Calculated properties

We ran DFT-PBE on double perovskite Ba2FeMoO6 [Fm-3m] (at 3 GPa) and found that its volume is 13.2 Å³ per atom. In experiments on Ba2FeMoO6 (Fm-3m) at ambient pressure, the volume is 13.13 Å³/atom (diffraction).

We ran DFT-PBEsol on ordered PbZr0.5Ti0.5O3 [No. 99] (-2% uniaxial strain parallel to [110]) and found that its volume is 13.4 Å³ per atom.

When Rh9Gd4Si5 [No. 166] is calculated with PBE+U, the volume is 16.8 Å³ per atom.

We ran DFT-PBEsol on TiTaC2 [R-3m] (-0.5% biaxial strain in the (0001) plane) and found that its volume is 10.4 Å³ per atom.

When NbTaCN [No. 6] (+3% uniaxial strain parallel to [100]) is calculated with DFT-PBE, the volume is 13.8 Å³ per atom.

We ran GFN1-xTB (tight binding) on ordered NbS0.5Se1.5 [No. 156] and found that its volume is 17.2 Å³ per atom.

When SRO [No. 140] ((001) in-plane biaxial strain of -0.8%) is calculated with DFT-PBE, the volume is 12.3 Å³ per atom. As measured, unstrained SrRuO3 (Pnma) has a volume of 12.08 Å³/atom (diffraction).

When VTaK2O6 [No. 225] is calculated with PBE+U, the volume is 12.1 Å³ per atom.

When ordered CdTe0.25Se0.5S0.25 [No. 111] is calculated with Stillinger-Weber (force field), the volume is 28.4 Å³ per atom.

We ran SevenNet-l3i5 (machine-learned potential) on InScSi2O7 [No. 5] ((010) in-plane biaxial strain of +2%) and found that its volume is 12.4 Å³ per atom.

We ran DFT (LDA) on GeBi2Te4 [I-4m2] and found that its volume is 32.1 Å³ per atom. In experiments on GeBi2Te4 (R-3m), the volume is 29.61 Å³/atom (diffraction).

When TaSi3C4 [No. 156] (-1.5% uniaxial strain parallel to [11-20]) is calculated with PET-MAD-S 1.6 (machine-learned potential), the volume is 11.2 Å³ per atom.

When AlGa2LuO6 [No. 146] is calculated with MACE-MPA-0 (machine-learned potential), the volume is 10.5 Å³ per atom.

When bcc molybdenum is calculated with MS2, the volume is 15.6 Å³ per atom. Experiment gives it a volume of 15.57 Å³/atom (diffraction).

We ran SevenNet-0 (machine-learned potential) on CoRuLa2O6 [No. 225] and found that its volume is 12.4 Å³ per atom.

When ordered Sn0.25Ge0.625Si0.125 [No. 6] is calculated with DFT-PBE, the volume is 26.5 Å³ per atom.

When lithium manganese phosphate [No. 113] is calculated with revPBE (remark: not the ground state), the volume is 13.5 Å³ per atom. In the lab, LiMnPO4 (Pnma) shows a volume of 10.81 Å³/atom (diffraction).

When cubic rubidium lead bromide is calculated with DFT-PBEsol, the volume is 40.1 Å³ per atom.

When h-boron nitride [No. 194] ((0001) in-plane biaxial strain of +1.2%) is calculated with vdW-DF-cx, the volume is 8.9 Å³ per atom. As measured, unstrained BN (P63/mmc) has a volume of 9.04 Å³/atom (diffraction).

We ran DFT-PBE on VLaNaO4 [No. 107] (AFM stacking of FM (101) layers) and found that its volume is 12.7 Å³ per atom.

We ran rigid-ion Morse (force field) on Sr2ZrTiO6 [I4/m] and found that its volume is 13.1 Å³ per atom.

We ran MACE-MPA-0 (machine-learned potential) on Al2GaAs3 [No. 8] and found that its volume is 23.5 Å³ per atom.

We ran DFT-PBEsol on Ti4V3N7 [C2/m] (+2% uniaxial strain along [100]) and found that its volume is 9.0 Å³ per atom.

We ran DFT (LDA) on cubic perovskite lead metastannate (under an applied pressure of 7.5 GPa) and found that its volume is 12.7 Å³ per atom. As measured, PbSnO3 (Fd-3m) at ambient pressure has a volume of 15.39 Å³/atom (diffraction).